First-principles data

| crystal | symmetry | case | functional | theoretical band gap [eV] | observed |
|---|---|---|---|---|---|
| ZnTe | P63mc | - | LDA | 1.5 | ZnTe (F-43m): band gap = 2.39 eV (2 K) |
| tetragonal Na₂Mg₂CS | P4mm, No. 99 | biaxial ε∥ = -0.75%, (001) plane | PW91 | 0.8 | - |